Q: What does r²SCAN+D3(BJ)-ATM give for a neutral Va_Te center (site 3 of 5) in ordered Mg0.2Cd0.6Hg0.2Te (space group Imm2) (30-atom cell, μi = μi(pure element)) (remark: doubtful: it includes the strain energy of another functional's geometry)?
A: The defect formation energy is 3.45 eV.

Q: What does r2SCAN give for a neutral Nb_Ti center (site 2 of 2) in Ti2NbVO8 (space group P1) (36-atom cell, μi = μi(pure element)) (remark: doubtful: it includes the strain energy of another functional's geometry)?
A: The defect formation energy is 1.38 eV.

Task: estimate the Stillinger-Weber (force field) result for a sheet of Mo4SeS3Te4.
Answer: mean in-plane Young's modulus of the sheet 78.35 N/m

Task: estimate the r2SCAN result for a neutral Va_Br center in a sheet of CaBr2 (36-atom supercell).
Answer: height between the outermost atoms 3.217 Å, mean outward shift of the defect site's first shell of neighbours -0.024 Å and largest shift of a host atom 0.109 Å

Q: What does PBE give for FeAl (space group Pm-3m)?
A: The net moment is 0.36 μB/atom.

Q: What does PBEsol give for a neutral Va_Cd center in defect chalcopyrite CdGa2Te4 (35-atom supercell) (remark: doubtful)?
A: The net spin moment of the cell is 0.226 μB and the largest spin moment on one atom is 0.044 μB.

Q: What does PET-OMAD-S+D3(BJ) (machine-learned potential) give for the HfO2 (100) surface (space group P4_2/nmc) (7.1 Å thin film)?
A: The surface energy is 1.65 J/m2.

Task: estimate the LDA result for a N_Se center (site 2 of 2) in ordered PdTeSe0.5S0.5 (space group P3m1) (1 out of 6) (remark: doubtful: it includes the strain energy of another functional's geometry).
Answer: substitution energy 2.96 eV

Task: estimate the PBE+D3(BJ) result for a neutral Sb vacancy (site 2 of 2) in Sb4As3Br3 (space group P-1) (40-atom cell, from the pure elements).
Answer: defect formation energy 0.73 eV

Q: What does LDA give for a two-dimensional structure of ordered Sn0.75Ge0.25S0.25Se1.75 (space group Pm) (2-layer-thick film)?
A: The electron affinity is 5.76 eV.

Q: What does rSCAN give for Ge3N4 (space group I-43d)?
A: The computed widest gap near the Fermi level is 2.448 eV and the computed gap between filled and empty levels is 2.448 eV.

Task: estimate the r2SCAN result for B substituting for Si (site 1 of 2) in SnSi4Ge5 (space group I-4m2) (1 in 12).
Answer: substitution energy 0.95 eV

Task: estimate the PBE result for the (001) surface of rock-salt ZnO (space group Fm-3m) (8.5 Å film).
Answer: electron affinity 4.59 eV
In the lab, ZnO (P63mc) shows an electron affinity of 4.35 eV (approximate).

Q: What does LDA give for NbWS3Se (space group P3m1) (remark: doubtful)?
A: The density of states within about 0.4 eV of the Fermi level is 0.379 states/eV per atom.

Task: estimate the PET-OMat-S+D3(BJ) (machine-learned potential) result for ordered Ga0.2Al0.8As0.2Sb0.8 (space group P1).
Answer: energy of formation -0.12 eV/atom

Q: What does r2SCAN give for thenardite (Na2SO4) (space group Fddd)?
A: The lattice constant a is 5.832 Å, the lattice constant b is 9.693 Å and the lattice constant c is 12.23 Å.
Experiment gives Na2SO4 (Fddd) a = 5.868, b = 9.829, c = 12.302 Å (diffraction, on the paper's own axes).

Task: estimate the PBEsol result for a two-dimensional structure of HfSSe (space group P3m1) (1L nanosheet) (remark: doubtful).
Answer: electron affinity 5.19 eV

Q: What does MACE-MPA-0+D3(BJ) (machine-learned potential) give for the InSe (010) surface (space group Pnnm) (16.6 Å thin film)?
A: The surface energy is 0.64 J/m2.

Task: estimate the HSE06@PBE result for the corundum-type In2O3 (0001) surface (7.3 Å thin film).
Answer: ionization energy 7.88 eV
Experimentally, In2O3 (Ia-3) has an ionisation energy of 8.15 eV.

Task: estimate the PBE result for the (100) surface of Mg5SSe3Te (space group Imm2) (6.4 Å film).
Answer: computed smallest direct gap 2.005 eV

Q: What does HSE06@PBE give for a two-dimensional structure of ZnSe (space group P4/nmm) (1L nanosheet)?
A: The ionization energy is 6.56 eV.
When ZnSe (F-43m) is measured, the ionisation energy is 6.76 eV.

Task: estimate the PBEsol result for the (100) surface of ZrO2 (space group Pca21) (10.5 Å film).
Answer: electron affinity 3.82 eV
Experimentally, ZrO2 (phase not stated) has an electron affinity of 2.4 eV.

Q: What does PBE give for ZnGeAsP (space group I2_12_12_1) (remark: doubtful)?
A: The static permittivity is 16.4.

Task: estimate the PBE0 result for BiSbSeTe2 (space group P-1) (remark: doubtful: the run may have ended in a false, metastable or unconverged electronic or spin state).
Answer: computed widest gap near the Fermi level 0.518 eV and computed gap between filled and empty levels 0.518 eV